According to HISS, rhombohedral InNi3S2Sn [No. 166] ((0001) in-plane biaxial strain of -1.5%) has a calculated bandgap energy of 0.00 eV.
At the DFT-PBEsol level, tetragonal HfN8Si5 [No. 82] shows a density ρ of 4.882 g cm⁻³, a mean nearest-neighbor separation of 1.758 Å, a lattice parameter a of 6.673 Å, a lattice parameter c of 6.585 Å and a mean Hf-site bond distance (CN = 4) of 1.982 Å.
According to GW (G0W0 from r²SCAN), LiN3 [R-3m] (+1.12% shear strain between [0001] and [1-100]) has a calculated direct gap E_g,dir of 7.813 eV.
At the SevenNet-l3i5 (machine-learned potential) level, Ti3Ga4 [Immm] shows a lowest ω_opt(Γ) (< 0 if imaginary) of 42.82 cm⁻¹.
At the MACE-MPA-0 (machine-learned potential) level, a freestanding sheet of Bi2Ge2Se5 (-0.5% equibiaxial in-plane strain) shows a ΔE vs. the undeformed cell of 0.321 meV/atom and a mean in-plane stress (σ_xx + σ_yy)/2 (negative in compression) of -0.630 N/m.
According to PET-OMAD-S (machine-learned potential), trigonal CdHgMgSe3 [No. 156] has a Voigt–Reuss–Hill shear modulus of 13.26 GPa, a Hill-averaged Young's modulus of 36.45 GPa, a c11 of 68.32 GPa, a c12 of 43.63 GPa, a c13 of 34.84 GPa and a c33 of 73.79 GPa.
According to MS0, rhombohedral ordered MgSnS1.5Se0.5 [No. 166] has a calculated bandgap energy of 0.00 eV.
According to GFN1-xTB (tight binding), monoclinic SSeW [No. 6] (+0.75% strain applied along the [001] axis) (remark: doubtful: it relaxed to a cell whose proportions differ from the given one's by over 8%) has an electron effective mass m* of 0.75 m0.
At the DFT (r2SCAN) level, triclinic CH3N3O2Se [No. 2] (+1.6% biaxial strain in (010), no Poisson relaxation) shows a calculated bandgap energy of 4.07 eV.
At the GLLB-SC level, cubic BeTe [No. 216] (+1.2% strain applied along the [110] axis) shows a directional harmonic mean hole mass ⟨1/m_h*⟩⁻¹ of 0.305 m0.
According to HSE06+D3, C2H6N4Se2 [P21/c] has a lattice parameter a of 6.310 Å, a unit-cell edge length b of 4.755 Å, a lattice parameter c of 11.99 Å, a density ρ of 2.525 g cm⁻³, a mean nearest-neighbor separation of 1.181 Å and a conventional unit cell angle β of 116.8 deg.
According to r²SCAN+rVV10, tetragonal BCr2 has an atomic volume of 9.2 A^3/atom. When it is measured, the volume is 9.67 Å³/atom (diffraction).
According to rVV10, monoclinic C6N6O3 [No. 14] (at 2 GPa) has a calculated direct gap E_g,dir of 3.431 eV.
According to hybrid DFT (HSE06), monoclinic ordered Ag2SiTe0.5Se2.5 [No. 8] has an atomic volume of 26.0 A^3/atom.
At the PBEsol+DMFT level, tetragonal Fe6GaTl [No. 123] shows a largest long-lived d-shell local moment in the paramagnetic state of 2.066 μB and a largest unscreened (instantaneous) d-shell local moment of 2.454 μB.
According to hybrid DFT (HSE06), monoclinic BaO3Ru [No. 11] has a mean Ba-site bond distance (CN = 8) of 2.717 Å.